HSE06 predicts that a (110)-oriented surface of Ca4AgCuN2 in Amm2, No. 38 (7.1 Å thick film) has a calculated E_gap of 0.00 eV.
HSE06 gives BaCu2Se2 in Pnma, No. 62 a calculated E_gap of 1.65 eV. Experiment gives it a band gap of 1.63 eV (diffuse reflectance).
HSE06 gives In4GaAs5 in R3m a calculated E_gap of 0.34 eV. As measured, Ga0.2In0.8As (alloy, F-43m) has a band gap of 0.51 eV (film, 300 K, direct, epitaxial single crystal on (100) GaAs, n = 1e17 to 1e18 cm-3, electroreflectance).
HSE06 gives a (010)-oriented surface of MgZn6Ga2 in Immm, No. 71 (11.1 Å thick film) a calculated E_gap of 0.00 eV.
HSE12 predicts that a (001)-oriented surface of SrZrO3 in C2/c, No. 15 (11.1 Å thick film) has a calculated E_gap of 5.16 eV.
PBEsol gives a (10-10)-oriented surface of CaVGe3 in P63/mmc, No. 194 (5.3 Å thick film) a calculated E_gap of 0.00 eV.
vdW-DF-cx gives a (110) slab of ZrAg4 (roughly 14 Å in thickness, a {210} face of the cubic parent, outermost silver substituted with zinc) a calculated E_gap of 0.00 eV.
r²SCAN predicts that Ge2Mg2Se3Te in Cm, No. 8 has a calculated E_gap of 0.83 eV.
HISS gives the (010) surface of Cs2AgCl7 in I4/mmm (7.6 Å film) a calculated E_gap of 2.36 eV.
PBEsol gives a (101)-oriented surface of MgS in P42/mnm, No. 136 (10.5 Å thick film) a calculated E_gap of 3.06 eV.
HSE06 gives the (10-10) surface of Ti2Si in P-62m (5.9 Å film) a calculated E_gap of 0.00 eV.
HSE06 gives a (010)-oriented surface of GaAlBAs3 in Cm, No. 8 (9.4 Å thick film) a calculated E_gap of 1.31 eV.
HSEsol predicts that a (11-20)-oriented surface of Ca2Cu2AsSb in P-6m2, No. 187 (6.4 Å thick film) has a calculated E_gap of 0.98 eV.
HSE06 gives Ca3InO in Pm-3m, No. 221 a calculated E_gap of 0.00 eV.
HSE06 predicts that a (110) film of Pd2AgSb (about 9 Å thick (on the ordered crystal's own axes), with Au for the outermost Ag) has a calculated E_gap of 0.00 eV.
vdW-DF3-opt1 gives the (110) surface of YScIrZn in F-43m (9.5 Å film) a calculated E_gap of 0.00 eV.